First-principles data

Crystal  Symmetry  Functional  Result  expt.
Sr₂CaWO₆ (strontium calcium tungsten oxide)  Pmmn, orthorhombic  r²SCAN  theoretical band-gap energy 3.3 eV  Sr2CaWO6 (P21/c): band gap 3.6 eV (powder, diffuse reflectance)
CaHfGeO₅  C2/c, monoclinic  r²SCAN  theoretical direct band gap 4.52 eV  -